{"compound": "LaGdO3", "space_group": "P3m1", "method": "PW91", "maximum local spin moment [μB]": 6.891}
{"compound": "Ag3 Ca2 O6 V1", "space_group": "Fddd", "method": "r2SCAN", "maximum local spin moment [μB]": 0.000}
{"compound": "La2Mn2O3Se2", "space_group": "I4/mmm", "method": "MS2", "maximum local spin moment [μB]": 4.289, "experimental value": "ordered moment = 4.15 μB (for Mn, at 6 K, by neutron powder diffraction)"}
{"compound": "Mn1 O3 P1", "system": "2D form", "method": "PBEsol", "remark": "not the ground state", "maximum local spin moment [μB]": 4.189}
{"compound": "Mn2CoSn3O9", "space_group": "C2/c", "method": "PBE+U", "maximum local spin moment [μB]": 4.600}
{"compound": "Nb2WMoO8", "space_group": "C2/m", "system": "+2.4% biaxial strain in the (100) plane", "method": "HSE06", "maximum local spin moment [μB]": 1.343}
{"compound": "Cr4 Mg1 Ni1 O8", "space_group": "F-43m", "system": "+3.6% biaxial strain in the (111) plane, other dimensions held", "method": "PBE", "maximum local spin moment [μB]": 2.840}
{"compound": "Br3 Cr1", "system": "2D form, +1.5% biaxial strain in its plane", "method": "optB86b-vdW", "maximum local spin moment [μB]": 2.972, "strain-induced change in total energy [meV atom⁻¹]": 1.944, "avg. in-plane σ_2D (tension > 0) [N/m]": 0.627}
{"compound": "Fe1 La2 O6 Ti1", "space_group": "P4/mmm", "system": "at 5 GPa", "method": "PBEsol", "remark": "doubtful", "maximum local spin moment [μB]": 1.332}
{"compound": "KFe2F5", "space_group": "C2/c", "method": "PBE+U", "maximum local spin moment [μB]": 3.790}
{"compound": "Ge1 Hf1 Si1 V2", "space_group": "Pbcm", "method": "PBE", "maximum local spin moment [μB]": 0.000}
{"compound": "Ba3 Mn1 O5", "space_group": "I4/mcm", "method": "PBE+U", "maximum local spin moment [μB]": 2.890}
{"compound": "Ni2GaGe4", "space_group": "P4/mbm", "method": "PBE", "maximum local spin moment [μB]": 0.000}
{"compound": "Cd1 N2 O10 V2", "space_group": "Fdd2", "method": "PBE+U", "maximum local spin moment [μB]": 1.080}
{"compound": "SbMnO3", "space_group": "I4mm", "method": "r2SCAN+rVV10", "maximum local spin moment [μB]": 3.516}
{"compound": "Mn1 O7 Sr2 Ti2", "space_group": "P-42_1m", "method": "r2SCAN", "maximum local spin moment [μB]": 4.430}
{"compound": "A-Gd2O3", "method": "WC+U", "maximum local spin moment [μB]": 6.994}
{"compound": "As1 Mn3 Pt1", "space_group": "P-4m2", "method": "PBEsol", "remark": "doubtful: two programs disagree under PBEsol", "maximum local spin moment [μB]": 3.282}
{"compound": "F5 Ni1 O1 V1", "space_group": "P3_2", "method": "r2SCAN", "maximum local spin moment [μB]": 1.760}
{"compound": "Cl6 Cr1 V1", "system": "2D form", "method": "PBE", "maximum local spin moment [μB]": 2.714}
{"compound": "F3 Nb1 O2 V1", "space_group": "P-1", "method": "PBE+U", "maximum local spin moment [μB]": 1.890}
{"compound": "Gd1 Nb1 O4", "space_group": "I4_1/amd", "method": "r2SCAN", "maximum local spin moment [μB]": 6.752}
{"compound": "F5 Li5 Ni2 O2", "space_group": "I4/mmm", "method": "r2SCAN", "maximum local spin moment [μB]": 1.610}
{"compound": "Co1 O4 Sr1 Y1", "space_group": "Cmcm", "system": "Amm2 order with 78% unlike pairs", "method": "r2SCAN", "maximum local spin moment [μB]": 0.000}
{"compound": "Fe1 Na2 O4", "space_group": "Cmcm", "system": "-2.4% biaxial strain in the (001) plane", "method": "HSE06", "maximum local spin moment [μB]": 1.487}
{"compound": "Co1 Li2 Mn3 O8", "space_group": "R3m", "method": "PBEsol+U", "maximum local spin moment [μB]": 3.034}
{"compound": "O4 Ti1 V1", "space_group": "P2_1/m", "system": "-4.5% biaxial strain in the (100) plane", "method": "PBE", "maximum local spin moment [μB]": 0.935}
{"compound": "MnGeO3", "space_group": "R3c", "system": "at 7.5 GPa", "method": "PBEsol", "remark": "not the ground state", "maximum local spin moment [μB]": 4.324, "experimental value": "MnGeO3 (orthorhombic, Pbca) at ambient pressure: ordered moment = 4.27 μB (for Mn, 1.1 K, Mn II site)"}
{"compound": "Cs1 Fe1 O7 Ta2", "space_group": "Pmc2_1", "method": "r2SCAN", "maximum local spin moment [μB]": 4.060}
{"compound": "Ni", "space_group": "Fm-3m", "system": "spins alternating (001) planes", "method": "PBE", "maximum local spin moment [μB]": 0.143, "ΔE relative to the ferromagnetic (FM) start [meV per Ni atom]": 56.20, "experimental value": "Ni (Fm-3m): ordered moment = 0.6 μB (for Ni, reduced to saturation at 0 K)"}
{"compound": "Hf1 Mn6 Sn6", "space_group": "P6/mmm", "method": "optB88-vdW", "maximum local spin moment [μB]": 2.213, "experimental value": "ordered moment = 2.18 μB (powder, for Mn, 2 K, neutron diffraction)"}
{"compound": "Co1 Mo2", "space_group": "Fm-3m", "system": "at 2.5 GPa", "method": "PBEsol", "remark": "not the ground state; doubtful", "maximum local spin moment [μB]": 0.004}